Simulation summary

1. ordered In₀.₅Al₀.₅P₀.₅As₀.₅ in Pmm2: GGA-PBEsol average volume per atom 24 A^3/atom
2. CsK₂Cu₃As₂ in R-3m, pressure: 8 GPa: r²SCAN (remark: doubtful) ε_∞ (isotropic average) 9.018, zero-frequency electronic refractive index (directional average) 3.003
3. Ti₂TaSn in Cmcm: r²SCAN bulk resistivity at room temperature 59 micro-ohm cm
4. α-beryllium iodide in Ibam: r²SCAN+rVV10 average volume per atom 34 A^3/atom; vs expt.: volume 34.29 Å³/atom (diffraction)
5. ZrMoSe₃Te in P3m1, under biaxial strain of +0.5% in the (0001) plane: r²SCAN+rVV10 average volume per atom 24 A^3/atom
6. ordered Zr₃ZnAl₀.₅In₁.₅ in I4mm: LDA calculated bandgap 0.0 eV
7. MgCd₂Se₃ in Cmc2₁, +2% biaxial (001) strain at constant perpendicular cell length: GGA-PBEsol wavenumber of the lowest-lying optical phonon at the Brillouin zone centre (negative if imaginary) 39.71 cm-1
8. ordered Hf₂.₅Ti₀.₅In in C222: r²SCAN formation enthalpy -0.2 eV per atom
9. ScSiSe3 in R-3: rVV10 formation enthalpy -1.0 eV per atom
10. Cu₂GeTe₃ (copper germanium telluride) in Imm2: PET-MAD-S 1.6 (machine-learned potential) (remark: without LO-TO splitting) ω_max(Γ) 216 cm-1
11. ScTiNi₂ in P4/mmm: rev-vdW-DF2+SOC density of states N(E) averaged over approximately E_F ± 0.2 eV 0.982 states/eV per atom
12. ordered PtAl₀.₂₅Ga₀.₇₅Ge in P-43m, uniaxial [001] strain of -1%: r²SCAN (remark: without LO-TO splitting) ω_max(Γ) 279 cm-1
13. ScNi₄Ag in F-43m: PET-OMat-S (machine-learned potential) bulk modulus B 150 GPa
14. InSe (indium monoselenide) in Pnnm: GGA-PBEsol (remark: doubtful: it relaxed to a cell whose proportions differ from the given one's by over 8%) wavenumber of the lowest-lying optical phonon at the Brillouin zone centre (negative if imaginary) 35.87 cm-1, average lattice thermal conductivity at 300 K 2.462 W/m-K, isotopically pure lattice thermal conductivity κ_pure at 300 K, averaged over x, y and z 2.483 W/m-K; vs expt.: InSe (R3m): thermal conductivity 0.76 W/(m K) (along c, 295 K, time-domain thermoreflectance)
15. LaPt₃B in P4mm: r²SCAN+D3(BJ)-ATM formation enthalpy -1.0 eV per atom
16. BN (boron nitride) in F-43m, uniaxial [001] strain of +2.4%: GGA-PBEsol strain energy E_s 7.169 meV/atom, uniaxial stress (tension positive) 17.47 GPa